Computed values

Task: estimate the r2SCAN+rVV10 result for tetragonal AgBiGa₂Se₂ (space group I-4m2).
Answer: calculated E_g 0.00 eV

Task: estimate the PBEsol result for ZnTiN2 (space group I-42d) (+2.25% shear strain between [001] and [100]) (remark: without LO-TO splitting).
Answer: highest phonon wavenumber at q = 0 (without LO–TO splitting) 758 cm^-1

Task: estimate the AM05 result for CuAl2-type NiZr₂.
Answer: near-Fermi-level density of states (DOS, window half-width ≈ 0.2 eV) 1.062 states/eV per atom

Q: What does HSE06 give for trigonal Cd₂MgS₂Te (space group P3m1)?
A: The E_form is -0.89 eV atom⁻¹.

Q: What does r2SCAN give for tetragonal Ag₃BaLu₂ (space group P4/mmm)?
A: The resistivity ρ at 300 K is 23.6 μΩ·cm.

Task: estimate the rVV10 result for rock-salt lead selenide.
Answer: volume 30.6 Å3/atom
As measured, PbSe (Fm-3m) has a volume of 28.71 Å³/atom (diffraction).

Task: estimate the rev-vdW-DF2 result for orthorhombic Ir₂PtZr (space group Cmmm).
Answer: calculated E_g 0.00 eV

Task: estimate the OFR2 result for RaTiO3 (space group Pm-3m).
Answer: calculated E_g 1.83 eV

Task: estimate the PBEsol result for NaInSe2 (space group P-3m1).
Answer: E_form -0.79 eV atom⁻¹

Q: What does r2SCAN give for orthorhombic Au₃NbSe₂Te₂ (space group Cmm2) (lattice parameters set to Ag₃NbSe₂Te₂ values)?
A: The mean nearest-neighbour distance is 2.605 Å and the Au-site bond length averaged over the 4 nearest neighbours is 2.698 Å.

Task: estimate the DD-PBE0 result for CaZn2P2 (space group P-3m1) (+3% uniaxial strain along [11-20]).
Answer: calculated E_g 1.02 eV

Task: estimate the r2SCAN+D3(BJ) result for trigonal S₃SeVW (space group P3m1).
Answer: E_form -0.98 eV atom⁻¹

Q: What does MACE-MPA-0 (machine-learned potential) give for body-centered cubic potassium (+2% isotropic strain within the (001) plane)?
A: The volume is 75.4 Å3/atom.
Experimentally, unstrained K (Im-3m) has a volume of 72.23 Å³/atom (78 K, diffraction).

Q: What does r2SCAN give for monoclinic AgBiPb (space group C2/m)?
A: The volume is 28.7 Å3/atom.

Q: What does optB88-vdW give for tetragonal AgBaSi₃ (space group I4mm)?
A: The near-Fermi-level density of states (DOS, window half-width ≈ 0.2 eV) is 0.247 states/eV per atom.

Task: estimate the PBEsol result for orthorhombic BaCaGa₄O₈ (space group Imm2) (at a pressure of 20 GPa).
Answer: minimum optical phonon frequency ω_min at the Γ point (imaginary modes negative) 95.84 cm^-1, ⟨ε_∞⟩ 3.758 and isotropically averaged refractive index n(λ → ∞) 1.938